Calculated properties

| crystal | space group | method | average volume per atom [Å3/atom] | measured |
|---|---|---|---|---|
| AgBiI4 | P2/m | r2SCAN+rVV10 | 37.5 | - |
| AuAl | P213 | r2SCAN | 16.5 | - |
| MnCrF6 | P-1 | r2SCAN | 11.8 | - |
| silicon dioxide (SiO₂) | #194 | r2SCAN | 21.0 | SiO2 (P3221): volume = 12.56 Å³/atom (diffraction) |
| GdPtSb | P-62m | PBE | 23.0 | - |
| IrSb₂ (iridium antimonide) | #14 | r2SCAN+rVV10 | 22.1 | - |
| GaHf4Se8 | F-43m | PBE | 25.5 | - |
| lithium carbonate (Li₂CO₃) | #9 | r2SCAN0 | 9.1 | Li2CO3 (C2/c): volume = 9.74 Å³/atom (diffraction) |
| Li-Mg-Bi compound Li₆Mg₃Bi₄ | #160 | r2SCAN | 23.9 | - |
| Rb3NiO3 | Imm2 | r2SCAN | 23.3 | - |
| MgRh2As | Fm-3m | r2SCAN+rVV10 | 14.2 | - |
| SnVO3 | P4mm | r2SCAN+rVV10 | 13.2 | - |
| Pb2MnSiO6 | R3 | r2SCAN+U | 15.6 | - |
| Mn₅Co₃Sb₄ (manganese cobalt antimonide) | #160 | r2SCAN | 17.1 | - |
| K₂WTcO₆ (potassium tungsten technetium oxide) | #225 | r2SCAN+rVV10 | 12.0 | - |
| Si2H6Te | Pmn21 | r2SCAN+D4 | 16.8 | - |